wurtzite gallium(III) phosphide, (0001)-plane biaxial strain: +0.75% by r²SCAN → ε(0) 11.2 [observed: unstrained GaP (zinc blende, F-43m): static permittivity = 11.11 (300 K)]
LuF3 (space group P-3m1) by PBEsol → ε(0) 10.7 [observed: LuF3 (Pnma): static permittivity = 9.629 (along b, 295 K, polarized infrared reflectance)]
6H-zinc(II) sulfide, starting from P63mc structure 2 by PBE → ε(0) 9.3 [observed: ZnS (phase not stated): static permittivity = 8.3 (bulk value)]
ordered AlSb0.25As0.75 (space group P-43m) by PBEsol (remark: doubtful) → ε(0) 12.4
bismuth antimonate (BiSbO4) (space group Cmmm) by PBE → ε(0) 23.7 [observed: BiSbO4 (C2/c): static permittivity = 19.3 (powder, microwave dielectric measurement)]
ordered Li0.5Na0.5Cl0.5Br0.5 (space group R3m), (0001)-plane biaxial strain: +1.5% by PBE → ε(0) 16.4
AlBN2 (space group P-4m2), (001)-plane biaxial strain: -1.2% by LDA → ε(0) 9.6
B6Sb (space group R-3m) by PBEsol → ε(0) 9.4
cadmium indium selenide (CdIn2Se4) (space group P-42m), uniaxial [100] strain of -3.6%, laterally clamped by PBEsol (remark: doubtful) → ε(0) 11.8
half-Heusler SnPtTi (space group F-43m) by LDA → ε(0) 25.1
TeSe5 (space group P1), under uniaxial strain of -3% in the [001] direction by PBEsol (remark: doubtful) → ε(0) 38.2
AlN (space group P63/mmc), started as NiAs type by PBE → ε(0) 18.6 [observed: AlN (P63mc): static permittivity = 8.9]
ordered Mg0.5Zn0.5O (space group P4/mmm), (001)-plane biaxial strain: +1% by PBE → ε(0) 19.4
fluorite magnesium fluoride by PBE → ε(0) 11.5 [observed: MgF2 (P42/mnm): static permittivity = 5.1]
Hf4CoIr3Sb4 (space group P-43m) by PBEsol (remark: doubtful) → ε(0) 22.3
NaLi3H4 (space group Pmmm), -1.5% biaxial strain in the (100) plane by PBE → ε(0) 38.0
InAlSc4N6 (space group Pm) by PBEsol (remark: doubtful) → ε(0) 47.1
lithium bismuthate (LiBiO3) (space group R-3) by PBE (remark: doubtful) → ε(0) 15.1
hieratite (potassium silicofluoride), (001)-plane biaxial strain: +3% by r²SCAN → ε(0) 5.5
rutile hafnium dioxide by PBEsol → ε(0) 26.1 [observed: HfO2 (phase not stated): static permittivity = 25 (bulk value)]
cubic double perovskite BYNO, (110)-plane biaxial strain: -0.75% by PBE → ε(0) 74.8 [observed: unstrained Ba2YNbO6 (Fm-3m): static permittivity = 29 (ceramic, 300 K, at 4.9 GHz)]
barium iodide (BaI2) (space group Pnma) by PBEsol → ε(0) 11.8
c-boron nitride, (001)-plane biaxial strain: -1% by PBE → ε(0) 6.9 [observed: unstrained BN (F-43m): static permittivity = 7.1 (300 K, infrared reflectivity)]
CuNa2KO2 (space group I4mm) by PBEsol → ε(0) 9.2